With DFT-r2SCAN, we obtain for Tl2Cu2ZrSe4 [C2/m, #12] a crystallographic density Dx of 7.360 g/cm3, an average distance from each atom to its closest neighbor of 2.643 Å, a lattice parameter a of 14.38 Å, a b of 3.923 Å, a unit cell dimension c of 7.962 Å and an angle between the a and c axes of the conventional cell of 108.7 degrees.

Calculations on Sn5Pb4Si3 [P3m1, #156] with DFT-PBEsol yield an enthalpy of formation of 0.27 eV per atom.

With DFT-r2SCAN, we obtain for Ag2ZnAsSeS3 [Cm, #8] (Cm-type order, 50% pairs of dissimilar atoms) a cell volume per atom of 22.9 Å³/atom.

With rSCAN, we obtain for Pb3BeSSe3 [Cm] (remark: doubtful: it includes the strain energy of another functional's geometry) an enthalpy of formation of -0.62 eV per atom.

Calculations on C6H4N2O [P21/c, #14] (2 GPa) with r2SCAN+D3(BJ) yield a cell volume per atom of 9.2 Å³/atom. As measured, C6H4N2O (P21/c) at ambient pressure has a volume of 10.66 Å³/atom (295 K, diffraction).

With optB86b-vdW, we obtain for SnReS4 [C2/m, #12] a N(E) within ~0.2 eV of EF of 0.689 states/eV per atom, a degree of spin polarisation around EF of 42.04 % and a maximum site-projected spin moment of 0.830 μ_B.

With SevenNet-l3i5 (machine-learned potential), we obtain for CrMn2Al5 [I4/mmm, #139] a cell volume per atom of 13.8 Å³/atom.

With DFT-HSE06, we obtain for Ba2PdTe [R-3m, #166] a calculated band-gap energy of 1.13 eV.

Calculations on Pt4Ni2Pd3 [Immm] with DFT-r2SCAN yield a crystallographic density Dx of 15.65 g/cm3, an average distance from each atom to its closest neighbor of 2.678 Å, a lattice parameter a of 3.857 Å, a b of 8.157 Å, a unit cell dimension c of 8.207 Å and an average Pt-site bond length (12 nearest neighbors) of 2.732 Å.

Calculations on Hf6GeSi [Pm-3, #200] with r2SCAN+rVV10 yield a N(E) within ~0.2 eV of EF of 1.078 states/eV per atom.

Calculations on CaNiF6 [R-3, #148] with MACE-MPA-0 (machine-learned potential) yield a cell volume per atom of 14.7 Å³/atom.

Calculations on PdCo3GeSi3 [R3, #146] with r2SCAN-L yield an enthalpy of formation of -0.24 eV per atom.

With DFT (LDA), we obtain for Eu2H3Cl [P-3m1] (+0.8% biaxial strain in the (0001) plane) a net magnetic moment μ of 2.33 Bohr magnetons per atom.

With DFT-PBEsol, we obtain for Fe3Al [Fm-3m, #225] (uniaxial strain ∥ [111]: -1.2%) a N(E) within ~0.2 eV of EF of 0.896 states/eV per atom, a ⟨vF⟩ of 2.347 10⁵ m/s, a degree of spin polarisation around EF of -32.20 %, a maximum site-projected spin moment of 2.291 μ_B, a magnetocrystalline anisotropy energy (positive for an easy axis) of -0.015 meV atom⁻¹ and a magnetocrystalline anisotropy energy per unit volume (positive values favor an easy axis) of -0.208 MJ/m³. Experimentally, unstrained Fe3Al (Fe3Al-type ordered, Fm-3m) has a magnetic anisotropy constant of -0.008 MJ/m³ (298 K, K1, annealed, ordered). Experimentally, unstrained Fe3Al (Fm-3m) has an ordered moment of 2.2 μB (for Fe, Fe site with eight Fe neighbours).

With LC-ωPBE, we obtain for Sr2CdPBi [Cmc21] a calculated Eg (direct) of 5.104 eV and a median energy of optical transitions of 8.172 eV.

Calculations on Zr6Co4AgAu [I4/mmm, #139] (uniaxial strain ∥ [001]: -0.5%) with DFT-PBEsol yield a N(E) within ~0.4 eV of EF of 1.104 states/eV per atom, a ΔE vs. the undeformed cell of 0.091 meV atom⁻¹ and a uniaxial stress (tension positive) of -0.289 GPa.

Calculations on Co4Au5 [I4/mmm, #139] with DFT-r2SCAN (remark: doubtful) yield a degree of spin polarisation around EF of -63.93 %.

Calculations on Mg3Cu2Pb2P4 [P-3m1, #164] with WC yield a N(E) within ~0.4 eV of EF of 0.168 states/eV per atom.

With DFT-r2SCAN, we obtain for Sn3Si [Imm2, #44] (1.5 GPa) a calculated band-gap energy of 0.00 eV.

With PBEsol+DMFT, we obtain for V3HfSSe7 [Cm] a largest long-lived d-shell local moment in the paramagnetic state of 0.936 μ_B, a max. instantaneous d moment of 1.980 μ_B and a m*/m_band of 1.798.

With DFT-HSE06, we obtain for SrScPt2Ga2 [P-3m1, #164] a bulk modulus of 84 GPa.

With r2SCAN+rVV10, we obtain for Si2H2Cl4 [P21/c, #14] (remark: doubtful) a hole eff. mass (directional harmonic avg.) of 5.935 mₑ.

Calculations on C2H4N2S2 [P21/c, #14] with r2SCAN+D3(BJ) yield an enthalpy of formation of 0.00 eV per atom.

With DFT-HSE06, we obtain for Mg2ZnSe2Te [I-4m2] a calculated band-gap energy of 2.51 eV.